Computed values

Task: estimate the DFT-LDA result for NaCl-type tin(II) sulfide.
Answer: compression modulus 65 GPa
Measurements on SnS (Pnma) find a bulk modulus of 38.68 GPa (polycrystal, 97% dense, ultrasonic speeds).

Q: What does PET-OMAD-S (machine-learned potential) give for In6P5As (Pm, monoclinic)?
A: The compression modulus is 63 GPa.